First-principles data

1. monoclinic Tl2Pt3SeS3 in Cm: r2SCAN+rVV10 cell volume per atom 21.2 Å³/atom
2. perovskite lanthanum tantalum oxynitride in Imma: GGA-PBE cell volume per atom 13.4 Å³/atom
3. monoclinic Na3MnI2Cl3 in P2/m: r2SCAN+U cell volume per atom 27.5 Å³/atom
4. orthorhombic BeClF in P2_12_12_1: r²SCAN cell volume per atom 16.5 Å³/atom
5. orthorhombic chromium(II) chloride in Immm: r2SCAN+rVV10 cell volume per atom 24.2 Å³/atom; vs expt.: CrCl2 (Pnnm): volume 22.88 Å³/atom (diffraction)
6. tetragonal ordered Fe3Ge0.5Si0.5 in P4/mmm: r²SCAN cell volume per atom 11.6 Å³/atom
7. tetragonal NaMnAs in P4/nmm: r2SCANh cell volume per atom 21.0 Å³/atom; vs expt.: volume 20.87 Å³/atom (diffraction)
8. BaSr3NiO5 in R3m: r2SCAN+U cell volume per atom 15.9 Å³/atom
9. orthorhombic Cs2LiInBi2 in Ibam: GGA-PBE cell volume per atom 40.6 Å³/atom
10. rhombohedral GeSbSe3 in R-3: rev-vdW-DF2 cell volume per atom 26.8 Å³/atom
11. monoclinic KFe3CuAs4 in P2: r2SCAN+rVV10 cell volume per atom 22.8 Å³/atom
12. CrSCl in I41md: GGA-PBE cell volume per atom 20.4 Å³/atom
13. hexagonal LuTaCo6B4 in P6/mmm, spin-unpolarized: r²SCAN cell volume per atom 10.0 Å³/atom
14. tetragonal ordered In0.5Al0.5P in I-42d: r2SCANh cell volume per atom 22.8 Å³/atom
15. trigonal Mo4As2Se11 in P3: r2SCAN+D4 cell volume per atom 25.1 Å³/atom
16. orthorhombic Hf3Ir3Ge2 in Cmcm: GGA-PBE cell volume per atom 17.8 Å³/atom
17. orthorhombic Ni3Sn2 in Pnma: GGA-PBE cell volume per atom 15.4 Å³/atom
18. Gd2PdZn in Fm-3m: GGA-PBE cell volume per atom 23.0 Å³/atom
19. orthorhombic ThIrC6 in Fmmm, spin-unpolarized: r2SCAN+rVV10 cell volume per atom 12.0 Å³/atom
20. monoclinic ZnThTa2O8 in P2: r²SCAN cell volume per atom 12.7 Å³/atom
21. rhombohedral RbSb2O3I in R3m: r2SCAN+rVV10 cell volume per atom 25.4 Å³/atom
22. tetragonal Rb3NiF7 in P4/mbm: r²SCAN cell volume per atom 16.7 Å³/atom; vs expt.: volume 16.95 Å³/atom (diffraction)
23. tetragonal MnNi2Be2 in P4/mmm: r²SCAN cell volume per atom 9.8 Å³/atom
24. orthorhombic Zr7Ni2Te2 in Imm2: r²SCAN cell volume per atom 21.3 Å³/atom